We ran r2SCAN on Au4CuBi4 [I-42m] (at 4 gigapascals) and found that its a-axis lattice constant is 5.940 angstrom, its lattice parameter c is 11.79 angstrom, its D_calc is 13.47 g/cm^3, its average nearest-neighbor distance is 2.638 angstrom, its minimum first-shell distance around Cu is 2.554 angstrom and its first-shell Cu bond distance (max.) is 2.743 angstrom.
When Sc4Sb3Se [Cmmm] is calculated with r2SCAN, the a-axis lattice constant is 8.207 angstrom, the length of lattice vector b is 11.58 angstrom, the lattice parameter c is 4.091 angstrom, the D_calc is 5.332 g/cm^3 and the average nearest-neighbor distance is 2.876 angstrom.
When In2NP [R3m] (at 8 gigapascals) is calculated with r2SCAN, the a-axis lattice constant is 3.735 angstrom, the lattice parameter c is 18.78 angstrom, the D_calc is 6.030 g/cm^3, the average nearest-neighbor distance is 2.227 angstrom and the avg. 1NN shell distance (In site) is 2.206 angstrom.
When ScTaS4 [P2/m] (+2.4% isotropic strain within the (100) plane) is calculated with HSE06+D3, the a-axis lattice constant is 5.861 angstrom, the length of lattice vector b is 3.616 angstrom, the lattice parameter c is 6.347 angstrom, the D_calc is 4.373 g/cm^3, the average nearest-neighbor distance is 2.463 angstrom and the minimum first-shell distance around Ta is 2.420 angstrom.
When Zr2Mn3Ga [R-3m] (at 5 gigapascals) is calculated with r2SCAN, the a-axis lattice constant is 4.862 angstrom, the lattice parameter c is 12.53 angstrom, the D_calc is 8.100 g/cm^3, the average nearest-neighbor distance is 2.585 angstrom and the ⟨dNN⟩ (Zr site, 16-fold coordination) is 2.934 angstrom.
When Rb2HgF6 [Fm-3m] is calculated with r2SCAN, the a-axis lattice constant is 8.611 angstrom, the D_calc is 5.050 g/cm^3, the average nearest-neighbor distance is 2.305 angstrom, the minimum first-shell distance around Hg is 2.093 angstrom and the first-shell Hg bond distance (max.) is 2.093 angstrom.
We ran PBEsol on hexagonal gadolinium oxysulfide [P-3m1] (+0.75% isotropic strain within the (11-20) plane) and found that its a-axis lattice constant is 3.836 angstrom, its lattice parameter c is 6.645 angstrom, its D_calc is 7.476 g/cm^3, its average nearest-neighbor distance is 2.404 angstrom, its minimum first-shell distance around Gd is 2.283 angstrom and its first-shell Gd bond distance (max.) is 2.313 angstrom. When unstrained Gd2O2S (La2O3 type, P-3m1) is measured, a = 3.85, c = 6.668 Å. When unstrained Gd2O2S (P-3m1) is measured, the density is 7.34 g/cm³.
When Fe4ZnGa3 [R-3m] is calculated with PBEsol, the a-axis lattice constant is 4.040 angstrom, the lattice parameter c is 19.80 angstrom, the D_calc is 8.860 g/cm^3, the average nearest-neighbor distance is 2.467 angstrom, the minimum first-shell distance around Ga is 2.461 angstrom and the first-shell Ga bond distance (max.) is 2.486 angstrom.
We ran r2SCAN on YNiAl3 [Pnma] (-0.75% uniaxial strain parallel to [010]) and found that its a-axis lattice constant is 8.124 angstrom, its length of lattice vector b is 3.996 angstrom, its lattice parameter c is 10.63 angstrom, its D_calc is 4.400 g/cm^3, its average nearest-neighbor distance is 2.523 angstrom and its minimum first-shell distance around Y is 3.015 angstrom. When YNiAl3 (Pnma) is measured, a = 8.153 Å (polycrystal, X-ray powder diffraction, on the paper's own axes).
When Nb3V2W3 [Immm] is calculated with r2SCAN, the a-axis lattice constant is 3.191 angstrom, the length of lattice vector b is 4.553 angstrom, the lattice parameter c is 17.64 angstrom, the D_calc is 12.08 g/cm^3 and the average nearest-neighbor distance is 2.659 angstrom.
We ran HSE06 on Y3ScO6 [R-3] (at 16 gigapascals) and found that its a-axis lattice constant is 9.191 angstrom, its lattice parameter c is 10.56 angstrom, its D_calc is 5.256 g/cm^3, its average nearest-neighbor distance is 2.089 angstrom, its minimum first-shell distance around Sc is 2.046 angstrom and its first-shell Sc bond distance (max.) is 2.081 angstrom.
We ran r2SCAN on alpha-zinc pyrovanadate (at 4.5 gigapascals) and found that its a-axis lattice constant is 6.363 angstrom, its length of lattice vector b is 8.392 angstrom, its lattice parameter c is 10.46 angstrom, its D_calc is 4.453 g/cm^3, its average nearest-neighbor distance is 1.762 angstrom and its minimum first-shell distance around V is 1.697 angstrom. When Zn2V2O7 (C2/c) is measured, a = 7.434, b = 8.325, c = 10.095 Å (powder X-ray diffraction, on the paper's own axes).
We ran r2SCAN on La2NiSnO6 [P4/mmm] (at 4.5 gigapascals) and found that its a-axis lattice constant is 3.946 angstrom, its lattice parameter c is 8.000 angstrom, its D_calc is 7.349 g/cm^3, its average nearest-neighbor distance is 2.108 angstrom, its minimum first-shell distance around La is 2.627 angstrom and its first-shell La bond distance (max.) is 3.004 angstrom.
When CdAsP [C2] (at 1.5 gigapascals) is calculated with r2SCAN, the a-axis lattice constant is 7.368 angstrom, the length of lattice vector b is 5.625 angstrom, the lattice parameter c is 6.326 angstrom, the D_calc is 5.794 g/cm^3, the average nearest-neighbor distance is 2.485 angstrom and the minimum first-shell distance around Cd is 2.828 angstrom.
We ran r2SCAN on Ba2InP2 [Cmc2_1] (+0.5% isotropic strain within the (001) plane) and found that its a-axis lattice constant is 4.354 angstrom, its length of lattice vector b is 16.62 angstrom, its lattice parameter c is 9.008 angstrom, its D_calc is 4.599 g/cm^3, its average nearest-neighbor distance is 2.871 angstrom and its minimum first-shell distance around P is 2.587 angstrom.
We ran HSE06 on a 2D slab of GaB3N2P2 (uniaxially strained in-plane by +2%, normal to a shortest lattice vector) and found that its a-axis lattice constant is 3.047 angstrom, its length of lattice vector b is 5.354 angstrom, its average nearest-neighbor distance is 1.618 angstrom, its z_max − z_min of the atomic positions is 3.327 angstrom, its minimum first-shell distance around N is 1.377 angstrom and its first-shell N bond distance (max.) is 1.430 angstrom.